Simulation summary

According to DFT-LDA, a (11-20)-oriented surface of rhombohedral Cd3 Mg1 Te4 [R3m, No. 160] (6.9 Å film) has an ionization potential of 5.45 eV.
According to DFT (PBEsol), Si on the Ga site in zinc blende gallium(III) nitride (1 in 16) has a lattice constant a of 4.494 Å, a mean distance from the doped site to its 4 nearest neighbours of 1.786 Å and a change in volume per atom of -0.154 %.
At the DFT (PBEsol) level, Nb5W3C8 [I4/mmm] (remark: doubtful: the cell and its end members may not have kept one structure) shows an energy of mixing from NbC and WC in the Fm-3m structure of -22.11 meV/atom.
At the DFT (PBE) level, monoclinic Al1 In6 [C2/m, No. 12] shows a lattice constant a of 11.65 Å, a lattice constant b of 3.332 Å, a lattice constant c of 9.408 Å, a density of 6.509 g/cm³, a mean distance to the nearest neighbour of 3.162 Å and a β of the conventional cell of 91.17 °.
According to MS2, a (010)-oriented surface of monoclinic Al2 As3 Ga1 In3 P3 [Cm, No. 8] (6.1 Å film) has an ionization potential of 5.38 eV.
According to r2SCAN meta-GGA, a two-dimensional (2D) nanosheet of 3R-gallium(II) selenide (2 layers) has an electron affinity of 3.77 eV. In the lab, GaSe (phase not stated) shows an electron affinity of 3.35 eV.
According to PBE+D3(BJ), a two-dimensional (2D) nanosheet of monoclinic Ga3 S2 Se1 [C2/m, No. 12] (2 layers) has a mean distance to the nearest neighbour of 2.381 Å, a height between the outermost atoms of 12.77 Å and a mean spacing of the layers of 7.821 Å.
According to DFT (PBEsol), rock salt zinc(II) oxide has a lattice constant a of 4.265 Å, a density of 6.966 g/cm³, a mean distance to the nearest neighbour of 2.133 Å and a mean distance from Zn to its 6 nearest neighbours of 2.133 Å. When ZnO (Fm-3m) is measured, a = 4.28 Å (rock salt, high-pressure allotrope) and the density is 6.91 g/cm³ (rock salt).
At the r2SCAN meta-GGA level, tetragonal Hf1 O4 W1 [P4/mmm, No. 123] shows a density of states within about 0.4 eV of the Fermi level of 0.598 states/eV per atom.
According to non-SCC DFTB+LJ (tight binding), a two-dimensional (2D) nanosheet of hexagonal boron nitride [P-6m2, No. 187] (2 layers) has a computed band gap of 3.93 eV. Experimentally, BN (P-6m2) has an optical gap of 6.15 eV (nanostructure, 1 layer, 4 K, deep-UV reflectance contrast).
At the rev-vdW-DF2 level, a two-dimensional (2D) nanosheet of trigonal Se1 Te1 Ti1 [P3m1, No. 156] (5 layers) (remark: doubtful) shows a work function of 4.97 eV.
At the SevenNet-l3i5 (machine-learned potential) level, rhombohedral Bi2 La1 Lu1 Pt2 [R3m, No. 160] shows a formation energy of -1.01 eV per atom.
At the r2SCAN meta-GGA level, In on the Sn site in rock salt tin(II) selenide (1 in 16) (remark: doubtful) shows a net spin moment of the cell of 0.465 μB and a largest spin moment on one atom of 0.102 μB.
According to DFT (PBEsol), a neutral missing In atom (8-fold site) in Ni3In2S2 shandite (28-atom cell, from the pure elements) has a formation energy of 1.79 eV.
At the revPBE level, a (100)-oriented surface of monoclinic niobium diarsenide [C2/m, No. 12] (16.3 Å film) (remark: doubtful: it includes the strain energy of another functional's geometry) shows a surface energy of 1.31 J/m².
At the RPBE level, a (010)-oriented surface of monoclinic Ge2 S1 Se1 [Cm, No. 8] (3.8 Å film) shows a computed band gap of 1.08 eV. As measured, bulk Ge2 S1 Se1 (alloy, Pnma) has a band gap of 1.28 eV (optical absorption).